{"formula": "NiTeSe", "sg": "C2/m, #12", "xc": "derived from a Pourbaix diagram (r²SCAN, with tabulated energies of ions and oxides)", "maximum Pourbaix decomposition energy per Ni atom at pH 0 from −0.2 to 0.2 V [eV]": 0.50}